Simulation summary

[r2SCAN+rVV10] VSe2 [P-6m2]: net moment = 0.33 μB/atom
[DFT (PBEsol)] NpAs2 [P4/nmm]: net moment = 0.99 μB/atom
[optPBE-vdW] PtCo, (001)-oriented film, around 7 angstroms thick, outermost platinum swapped out for palladium: net moment = 1.01 μB/atom
[DFT (PBEsol)] Sn2CoCe5La [Amm2]: net moment = 0.08 μB/atom
[BEEF-vdW] CeAl [Cmcm]: net moment = 0.45 μB/atom; vs expt.: saturation moment per atom = 0.8 μB (in a saturating field, 2 K, magnetisation at 140 kOe)
[HISS] RhBaTeO6, (11-20)-oriented film, film thickness ~8 Å, plane indexed on the ordered lattice, Se replacing the outermost O atoms: net moment = 0.04 μB/atom
[HSEsol] GdRbTe4(100) surface [P4/nbm], 6.8 Å thick film: net moment = 1.17 μB/atom
[hybrid DFT (HSE06)] CuNi5(110) surface [P4/mmm], 6.9 Å thick film (remark: doubtful: the cells may be in different spin or electronic states, so their differences needn't come from the stated change): net moment = 0.72 μB/atom
[DFT (PBEsol)] FeVSc2O6 [P21/c] (remark: doubtful): net moment = 0.30 μB/atom
[hybrid DFT (HSE06)] GaFeMn2(110) surface [Fm-3m], 4.1 Å thick film: net moment = 2.67 μB/atom
[DFT (PBEsol)] FeIrB [Fdd2], (010) surface, 9.7 Å film: net moment = 0.84 μB/atom
[DFT (r2SCAN)] CuPd3Fe(001) surface [Cmcm], 5.8 Å thick film: net moment = 0.88 μB/atom
[DFT (r2SCAN)] UPb2 [Cmmm], (100) surface, 9.0 Å film: net moment = 0.49 μB/atom
[DFT (PBEsol)] TiNi8 [I4/mmm], (101) surface, 12.7 Å film: net moment = 0.25 μB/atom
[DFT (r2SCAN)] V3Ag2S6Se(10-10) surface [P-62m], 9.4 Å thick film (remark: doubtful): net moment = 0.08 μB/atom
[DFT (r2SCAN)] A-type Gd2O3(11-20) surface, 7.4 Å thick film: net moment = 2.80 μB/atom
[DFT (PBEsol)] Ni8Nb [I4/mmm]: net moment = 0.09 μB/atom
[DFT (PBEsol)] AlCuAuMn [F-43m]: net moment = 0.91 μB/atom
[DFT (PBEsol)] CsCl-type CdDy(110) surface, 7.9 Å thick film: net moment = 2.40 μB/atom
[DFT (PBEsol)] VGdO3(100) surface [Pnma], 8.4 Å thick film (remark: not the ground state): net moment = 1.80 μB/atom
[PBEsol+SOC] Al5Ni2Co2Rh [P4/mmm]: net moment = 0.00 μB/atom
[hybrid DFT (HSE06)] Pd3Co(110) surface [P4/mmm], 7.6 Å thick film: net moment = 0.78 μB/atom
[BLYP] Ni5Pt2Co2 [C2/m]: net moment = 0.83 μB/atom
[DFT (r2SCAN)] Pd2Ni3 [R-3m], (10-11) surface, 9.0 Å film: net moment = 0.62 μB/atom